Simulation summary

Formula & Space group & Theory & Remark & Result & measured \\
\hline
orthorhombic LaFeO3 & #62 & r2SCAN+D3 & in its own antiferromagnetic order & net magnetization 0.00 μ_B/atom & saturation moment per atom 0.0088 μB (orthorhombic perovskite, single crystal, in a saturating field, weak ferromagnetic moment of canted antiferromagnet, bulk) \\
ScPd & Pm-3m & RPBE & - & a 3.348 Å & a = 3.283 Å (experimental lattice constant quoted from earlier work) \\